Simulation summary

According to DFT (PBEsol), Pb$_{2}$STe (space group R3m) (biaxially strained by +1% in the (0001) plane) has a calculated band gap E$_{g}$ of 0.42 eV.

According to rev-vdW-DF2, VSn$_{3}$S$_{3}$Se$_{5}$ (space group P3m1) has a ΔH$_{f}$ of -0.26 eV per atom.

At the DFT (PBEsol) level, CoCr$_{3}$ (space group Pm$\bar{3}$n) shows a total magnetic moment per atom of 0.33 μB per atom.

At the TM level, GaPd$_{2}$Ba (space group Pmmn) (remark: doubtful: it includes the strain energy of another functional's geometry) shows a ΔH$_{f}$ of -0.62 eV per atom.

At the PET-MAD-S 1.6 (machine-learned potential) level, K$_{2}$N$_{2}$F (space group C2/m) shows a ΔH$_{f}$ of -1.30 eV per atom.

According to DFT (LDA), CdPb$_{2}$SSe$_{2}$ (space group I4mm) (biaxially strained by -1.6% in the (001) plane) has a calculated band gap E$_{g}$ of 0.00 eV.

At the HSEsol level, Fe6Ga2Al (space group C2/m) shows a total magnetic moment per atom of 1.78 μB per atom.

At the r²SCAN+D3(BJ) level, Zr$_{3}$NbSe$_{6}$Te$_{2}$ (space group P3m1) shows an atomic volume of 25.9 Å3/atom.

According to DFT (r2SCAN), SnSc$_{3}$N$_{2}$ (space group P6$_{3}$/mmc) has an elastic tensor component C$_{33}$ of 271.7 GPa, an elastic tensor component C$_{44}$ of 91.21 GPa, a ν$_{VRH}$ of 0.209, a polycrystalline longitudinal sound velocity of 7.226 km s⁻¹, a polycrystalline transverse sound velocity of 4.384 km s⁻¹ and a Debye temperature Θ$_{D}$ from the average sound velocity of 584.9 K.

At the GAM level, VCrF$_{6}$ (space group R$\bar{3}$) shows a total magnetic moment per atom of 0.62 μB per atom.

At the MACE-MPA-0 (machine-learned potential) level, CoLaGeN (space group P4/nmm) (remark: without LO-TO splitting) shows an ω$_{max}$(Γ) of 516 1/cm.

According to PET-OMat-S (machine-learned potential), Co$_{7}$Ta (space group Fm$\bar{3}$m) has a bulk modulus B$_{0}$ of 178 GPa.

At the DFT (PBEsol) level, perovskite-type Mn$_{4}$C (space group Pm$\bar{3}$m) (remark: doubtful) shows an elastic tensor component C$_{44}$ of 130.1 GPa, a highest spin moment of any atom of 3.113 μB, a magnetocrystalline anisotropy K per atom (K > 0 for an easy axis) of 0.000 meV/atom, a K$_{MCA}$ (> 0 for an easy axis) of 0.000 MJ/m³, an orbital magnetic moment of the most magnetic element of 0.019 μB and a ν$_{VRH}$ of 0.208.

At the r²SCAN+D3(BJ) level, C$_{6}$H$_{14}$Fe$_{2}$N$_{4}$O$_{4}$S$_{2}$ (space group P$\bar{1}$) shows a calculated band gap E$_{g}$ of 1.75 eV.

At the DFT (r2SCAN) level, Ga$_{3}$In$_{2}$As$_{4}$Sb (space group R3m) (lattice parameters set to In$_{2}$Ga$_{3}$P$_{4}$Sb values) shows an avg. NN distance r$_{NN}$ of 2.452 Å and an average As-site bond length (4 nearest neighbors) of 2.494 Å.

At the DFT (PBEsol) level, AlRu$_{5}$Ti$_{4}$ (space group P4/mmm) (uniaxially strained by -1.2% along [100]) shows an atomic volume of 13.8 Å3/atom.

At the SevenNet-l3i5 (machine-learned potential) level, BiPd$_{6}$Ca (space group Amm2) shows an atomic volume of 17.6 Å3/atom.

At the DFT (r2SCAN) level, NaBaZnBi (space group F-43m) shows an electron effective mass of 0.19 m0.

According to B1WC, Bi$_{2}$FeSrO$_{6}$ (space group R3) has a highest spin moment of any atom of 4.079 μB.

At the r²SCAN+D3(BJ) level, sulfur dioxide (space group Aea2) shows an optical transition energy (median) of 9.460 eV.

At the DFT (PBEsol) level, Ga$_{4}$In$_{3}$P$_{3}$As$_{4}$ (space group R3m) shows a ΔH$_{f}$ of -0.24 eV per atom.

According to hybrid DFT (HSE06), Cs2KInH4 (space group Cm) has a calculated minimum direct energy gap of 2.046 eV.

At the DFT (PBEsol) level, sodium oxide (space group R$\bar{3}$m) shows an atomic volume of 16.6 Å3/atom. In experiments on Na2O (Fm-3m), the volume is 14.25 Å³/atom (diffraction).

At the DFT (PBEsol) level, Sr4Sn3O10 (space group I4/mmm) (+2.4% biaxial strain in the (100) plane) shows a harmonic mean of the directional hole effective masses of 1.278 m0, an E(ε) − E(0) of 13.84 meV/atom and an average in-plane stress (σ$_{xx}$ + σ$_{yy}$)/2 (tensile > 0) of 6.549 GPa.